rhodium sesquisulfide(0001) (space group R-3c), 7.9 Å slab by LAK => E_vac − E_CBM 4.9 eV
clinoenstatite-type magnesium metagermanate(001), 10.2 Å slab by DFT (PBEsol) => computed smallest direct gap 2.650 eV [experiment: bulk MgGeO3 (Pbca): optical gap 5.68 eV (polycrystal, 295 K, diffuse reflectance)]
Mo2 S8 Ta1 W1 (space group Pmm2), Cl-on-S substitution (next to 1 Mo and 2 W), sublattice concentration 1/16 by r2SCAN+rVV10 => substitutional energy 0.7 eV
ScIn2AlN4 (space group C2/m), neutral Sc vacancy, 32-atom cell by DFT (PBEsol) (remark: doubtful: the moment doesn't fit the electron count, so bands are partly filled on this k-mesh) => total spin moment per cell 0.838 μB, maximum spin magnetic moment on a single atom 0.081 μB
Hf2 N6 W3 Zr1 (space group P3) by DFT (PBEsol) => D(E) averaged from about 0.4 eV below to about 0.4 eV above EF 0.148 states/eV per atom, mixing enthalpy with respect to P3 ZrWN2 and P3 HfWN2 -3.280 meV atom⁻¹
Gd8 O8 S3 Se1 (space group P-3m1) by DFT (PBE) => volume per atom 18 Å3/atom
Mo1 S4 Se2 W2 (space group P3m1), neutral Mo on the W site (site 1 of 2), 36 atoms per supercell, pure elements as reference by PBE+D3(BJ) => formation enthalpy -0.3 eV
Pt1 S4 Se4 Sn2 Zr1, two-dimensional (2D) nanosheet by DFT (r2SCAN) (remark: doubtful: the cell and its end members may not have kept one structure) => alloy formation energy referenced to the corresponding SnPtS2Se2 and SnZrS2Se2 sheets 34.53 meV atom⁻¹
B1 P1 Ta2, (11-20) slab, ~8 Å thick, indexed on the ordered crystal's axes, outermost B replaced by Ga by DFT (PBEsol) => mean nearest-neighbour (NN) spacing 2.313 angstrom, thickness between the outermost atoms 8.024 angstrom, distance from a substituted site to the nearest host atom in the film 2.673 angstrom
Se6 Sn2 Ti1 (space group C2/m) by PBE+D3(BJ) => mean layer spacing 5.828 angstrom
Ca1 O2 Pb1 (space group Pmma) by DFT (PBE) => computed band-gap energy 1.5 eV
C1 In1(0001) (space group P63/mmc), 10.0 Å slab by DFT (PBEsol) => γ_surf 0.5 J/m²
Al4 S1 Se1 Te2, two-dimensional (2D) nanosheet by DFT (PBEsol) (remark: doubtful) => E_vac − E_CBM 3.8 eV
Mo1 S3 Se3 W2, two-dimensional (2D) nanosheet by DFT (r2SCAN) (remark: doubtful) => ionization potential (IP) 6.0 eV
Au1 Co1 Sb4(110) (space group P2/m), 9.5 Å slab by DFT (PBE) => D(E) averaged from about 0.2 eV below to about 0.2 eV above EF 0.367 states/eV per atom
Cu2InGaSe4 (space group I-4), Cd substituting for Cu (site 1 of 2), 1 in 8 by DFT (PBE) => unit-cell edge length a 5.829 angstrom, length of lattice vector c 11.71 angstrom, doped-site bond distance d_avg, averaged over the 4 nearest neighbours 2.664 angstrom, relative change in volume per atom 3.079 %
As1 Ca2 In2 Sb1 (space group Pm) by DFT (PBEsol) => highest Γ-point phonon frequency of the simulation cell 207.3 cm^-1
zinc-blende boron monophosphide(110) (space group F-43m), 8.0 Å slab by DFT (PBE) => γ_surf 2.0 J/m²
S1 Se3 W2 (space group P-6m2), neutral Se on the S site, 36 atoms per supercell, pure elements as reference by r2SCAN+D3(BJ) => formation enthalpy 0.5 eV
tetragonal thallium indium telluride (space group I4/mcm) by PET-OMat-S (machine-learned potential) => bulk modulus 18 GPa [experiment: bulk modulus 19.4 GPa (tetragonal TlSe-type (B37), powder, high-pressure synchrotron XRD)]
N2 Nb1 S1 Y1 (space group P-6m2) by DFT (PBEsol) => minimum optical phonon frequency ω_min at the Γ point (imaginary modes negative) 74.32 cm^-1
PbSnSe2 (space group P1), neutral Se-on-Pb antisite (site 3 of 3), 24-atom cell, from the pure elements by DFT (PBEsol) => formation enthalpy 2.1 eV
Ba2 Ca1 Mo1 O6 (space group I4/m) by DFT (PBE) => computed width of the largest electronic gap close to EF 2.215 eV, computed HOMO-LUMO gap 2.215 eV
Rh (space group Fm-3m), (111) surface, 10.9 Å film by MACE-MPA-0 (machine-learned potential) => γ_surf 2.0 J/m²